When MgRuCo2C (P4/mmm, no. 123) (-3% (001) biaxial strain) is calculated with DFT (PBEsol), the lattice constant a is 3.662 Å, the lattice constant c is 4.023 Å, the density is 7.859 g/cm³, the mean distance to the nearest neighbour is 2.019 Å, the shortest distance from Ru to its first shell of neighbours is 2.011 Å and the longest distance from Ru to its first shell of neighbours is 2.011 Å.

We ran DFT (r2SCAN) on NaZnSb (P4/nmm, no. 129) and found that its lattice constant a is 4.421 Å, its lattice constant c is 7.423 Å, its density is 4.810 g/cm³, its mean distance to the nearest neighbour is 2.916 Å, its shortest distance from Sb to its first shell of neighbours is 2.762 Å and its longest distance from Sb to its first shell of neighbours is 2.762 Å. Experiment gives it a = 4.42, c = 7.478 Å (tetragonal PbClF (Cu2Sb) type, single crystal, 173 K, single-crystal X-ray diffraction).

When SrPd5Ga2 (Immm, no. 71) (+2.4% (100) biaxial strain) is calculated with DFT (r2SCAN), the lattice constant a is 3.880 Å, the lattice constant b is 7.247 Å, the lattice constant c is 10.38 Å, the density is 8.642 g/cm³, the mean distance to the nearest neighbour is 2.594 Å and the shortest distance from Sr to its first shell of neighbours is 3.314 Å.

When CsHg (P-1, no. 2) is calculated with DFT (r2SCAN), the lattice constant a is 7.290 Å, the lattice constant b is 7.592 Å, the lattice constant c is 7.685 Å, the density is 5.673 g/cm³, the mean distance to the nearest neighbour is 3.464 Å and the shortest distance from Hg to another atom is 3.025 Å. Experiment gives it a density of 5.91 g/cm³ (KHg type, triclinic).

We ran DFT (r2SCAN) on LiScPdGe (P-43m, no. 215) (-0.5% (111) biaxial strain) and found that its lattice constant a is 6.384 Å, its density is 5.897 g/cm³, its mean distance to the nearest neighbour is 2.642 Å and its strain normal to the (111) plane is 0.545 %.

We ran DFT (r2SCAN) on V6TeSe (R-3, no. 148) and found that its lattice constant a is 6.788 Å, its lattice constant c is 8.313 Å, its density is 7.691 g/cm³ and its mean distance to the nearest neighbour is 2.434 Å.

When SrAl2O4 (P2_1, no. 4) (-1.5% (010) biaxial strain) is calculated with DFT (r2SCAN), the lattice constant a is 5.090 Å, the lattice constant b is 8.921 Å, the lattice constant c is 8.326 Å, the density is 3.618 g/cm³, the mean distance to the nearest neighbour is 1.856 Å and the shortest distance from O to its first shell of neighbours is 1.735 Å. In the lab, SrAl2O4 (P21) shows a = 8.447, b = 8.816, c = 5.163 Å (diffraction, on the paper's own axes).

We ran hybrid DFT (HSE06) on Sn3Ge3Se5Te (P4mm, no. 99) and found that its lattice constant a is 4.171 Å, its lattice constant c is 17.93 Å, its density is 5.837 g/cm³, its mean distance to the nearest neighbour is 2.725 Å, its shortest distance from Te to its first shell of neighbours is 2.823 Å and its longest distance from Te to its first shell of neighbours is 3.276 Å.

We ran DFT (PBE) on LaMnPd (Pnma, no. 62) and found that its lattice constant a is 7.255 Å, its lattice constant b is 4.435 Å and its lattice constant c is 8.328 Å.

We ran DFT (PBEsol) on Hf2GeSiO8 (P-4m2, no. 115) (+1% (001) biaxial strain) and found that its lattice constant a is 3.799 Å, its lattice constant c is 9.857 Å, its density is 6.838 g/cm³, its mean distance to the nearest neighbour is 1.884 Å, its shortest distance from Si to its first shell of neighbours is 1.732 Å and its longest distance from Si to its first shell of neighbours is 1.919 Å.

We ran DFT (PBEsol) on GaAlBi2 (Fdd2, no. 43) and found that its lattice constant a is 8.973 Å, its lattice constant b is 9.005 Å, its lattice constant c is 12.63 Å, its density is 6.699 g/cm³ and its mean distance to the nearest neighbour is 2.742 Å.

We ran r2SCAN+D3(BJ) on C26H16O2 (P21/c) (+2% biaxial strain in the (010) plane) and found that its lattice constant a is 17.99 Å, its lattice constant b is 7.246 Å, its lattice constant c is 6.681 Å, its density is 1.389 g/cm³, its mean distance to the nearest neighbour is 1.164 Å and its shortest distance from C to its first shell of neighbours is 1.077 Å. In the lab, C26H16O2 (P21/c) shows a = 17.914, b = 7.661, c = 6.658 Å (single crystal, 296 K, single-crystal X-ray diffraction, on the paper's own axes).

We ran DFT (r2SCAN) on Ta2TiNb12 (I4/m, no. 87) (-1.5% uniaxial strain parallel to [001]) and found that its lattice constant a is 7.412 Å, its lattice constant c is 9.759 Å, its density is 9.444 g/cm³, its mean distance to the nearest neighbour is 2.823 Å, its shortest distance from Ta to its first shell of neighbours is 2.864 Å and its longest distance from Ta to its first shell of neighbours is 2.883 Å.

When Rh4NiCu5 (P3m1, no. 156) is calculated with DFT (r2SCAN), the lattice constant a is 2.621 Å, the lattice constant c is 21.09 Å, the density is 10.43 g/cm³ and the mean distance to the nearest neighbour is 2.561 Å.

We ran DFT (r2SCAN) on Tl2PBi (I-42d, no. 122) and found that its lattice constant a is 6.506 Å, its lattice constant c is 12.75 Å, its density is 7.982 g/cm³, its mean distance to the nearest neighbour is 2.728 Å, its shortest distance from Tl to its first shell of neighbours is 2.648 Å and its longest distance from Tl to its first shell of neighbours is 2.967 Å.

When Zr5BSn3 (P6_3/mcm, no. 193) (+1% uniaxial strain parallel to [1-100]) is calculated with DFT (r2SCAN), the lattice constant a is 8.611 Å, the lattice constant c is 5.820 Å, the density is 7.360 g/cm³, the mean distance to the nearest neighbour is 2.721 Å, the shortest distance from Sn to its first shell of neighbours is 2.967 Å and the longest distance from Sn to its first shell of neighbours is 3.727 Å.